Computed values

1. TaScBa₂O₆ in P4/mmm, tetragonal: DFT (PBE) (remark: doubtful: it includes the strain energy of another functional's geometry) formation enthalpy -3.10 eV per atom
2. beta-Li3PO4 in Pmn21: DFT-LDA (remark: doubtful: it includes the strain energy of another functional's geometry) formation enthalpy -2.64 eV per atom; vs measured: formation enthalpy = -2096 kJ/mol (powder, 298.15 K, evaluated thermochemical data)
3. α-trisilicon tetranitride: DFT-LDA (remark: doubtful: it includes the strain energy of another functional's geometry) formation enthalpy -1.40 eV per atom; vs measured: formation enthalpy = -850.9 kJ/mol (α)
4. Zn₂CdO₃ in P3m1, trigonal: DFT-LDA (remark: doubtful: it includes the strain energy of another functional's geometry) formation enthalpy -1.43 eV per atom
5. TaSi2C3 in Cm: optB88-vdW formation enthalpy 0.55 eV per atom
6. InGaAs2 in R-3m: r2SCAN meta-GGA formation enthalpy -0.09 eV per atom
7. TaVO4 in Cmmm: DFT (PBE) formation enthalpy -2.58 eV per atom
8. Co₆TiTa in P6̄m2, hexagonal: PET-OMat-S (machine-learned potential) formation enthalpy -0.25 eV per atom
9. ZnCdSiGeO₆ in R3, rhombohedral: DFT (PBE) (remark: doubtful: it includes the strain energy of another functional's geometry) formation enthalpy -1.73 eV per atom
10. Al₈Ni₃Co in P4/mmm, tetragonal: SevenNet-l3i5 (machine-learned potential) formation enthalpy -0.42 eV per atom
11. Ru₄Ni₃ in C2/m, monoclinic: WC (remark: doubtful: it includes the strain energy of another functional's geometry) formation enthalpy 0.10 eV per atom
12. CoNi3Sn4 in P2/m: r2SCAN meta-GGA (remark: doubtful: it includes the strain energy of another functional's geometry) formation enthalpy -0.15 eV per atom
13. CuMg in P4mm, tetragonal: PET-OMAD-S (machine-learned potential) formation enthalpy -0.04 eV per atom
14. In₃Ag₂ in C2/m, monoclinic: SevenNet-0 (machine-learned potential) formation enthalpy -0.01 eV per atom
15. TaVO5 in I4mm: DFT (PBE) formation enthalpy -2.35 eV per atom
16. HfNbGe2O8 in I-4m2: r2SCAN meta-GGA (remark: doubtful: it includes the strain energy of another functional's geometry) formation enthalpy -2.48 eV per atom
17. Al₆Cu₂Ni₄La in Immm, orthorhombic: DFT (PBE) formation enthalpy -0.47 eV per atom
18. SnPbCa₂F₈ in P4mm, tetragonal: SevenNet-l3i5+D3(BJ) (machine-learned potential) formation enthalpy -3.06 eV per atom
19. HgGe₂Br₆ in P3̄m1, trigonal: MACE-MPA-0 (machine-learned potential) (remark: doubtful: it includes the strain energy of another functional's geometry) formation enthalpy -0.67 eV per atom
20. ScBN₂ in Amm2, orthorhombic: DFT (PBEsol) formation enthalpy -1.19 eV per atom
21. hexaindium heptasulfide in P2₁/m, monoclinic: DFT (PBEsol) formation enthalpy -0.56 eV per atom
22. MoHfN₂ in P3m1, trigonal: DFT (PBE) formation enthalpy -0.84 eV per atom
23. Lu2SSe2 in P-6m2: r2SCAN meta-GGA (remark: doubtful: it includes the strain energy of another functional's geometry) formation enthalpy -1.90 eV per atom
24. RuIrNi in P3m1: DFT (PBE) formation enthalpy 0.07 eV per atom
25. Sc3Y2N5 in I4/mmm: DFT (PBEsol) formation enthalpy -1.93 eV per atom
26. BiIn₄Ag₃ in Pm, monoclinic: PBE+D3(BJ) (remark: doubtful: it includes the strain energy of another functional's geometry) formation enthalpy 0.03 eV per atom
27. Al6AsSb5 in Cm: PET-MAD-S 1.6 (machine-learned potential) formation enthalpy -0.30 eV per atom
28. K2SnGeI6 in Pm: r2SCAN+D3(BJ) (remark: doubtful: it includes the strain energy of another functional's geometry) formation enthalpy -1.14 eV per atom
29. InGaSe3 in R32: DFT (PBEsol) formation enthalpy -0.43 eV per atom
30. WBa₃S₆ in Fm3̄m, cubic: DFT (PBE) (remark: doubtful: it includes the strain energy of another functional's geometry) formation enthalpy -1.25 eV per atom
31. Ge2SeTe in R-3m: DFT-LDA formation enthalpy -0.16 eV per atom
32. rutile hafnium(IV) oxide in P4₂/mnm, tetragonal: DFT (PBE) formation enthalpy -3.46 eV per atom; vs measured: HfO2 (phase not stated): formation enthalpy = -271.5 kcal/mol (298 K)